Computed values

BN in F-43m / HSE06 / computed lowest direct bandgap 10.59 eV; vs lab value: BN (hexagonal layered, P63/mmc): smallest direct gap 6.36 eV (film, 300 K, photocurrent excitation spectroscopy)
hexagonal AuCoO2 in P63/mmc, hexagonal / r2SCAN+U / computed lowest direct bandgap 1.56 eV
hexagonal Lu6YO12H3 in P-6, hexagonal / HSE06 / computed lowest direct bandgap 4.68 eV
rhombohedral Sn2Li2TeSe2 in R-3m, rhombohedral / r2SCAN+rVV10 / computed lowest direct bandgap 0.90 eV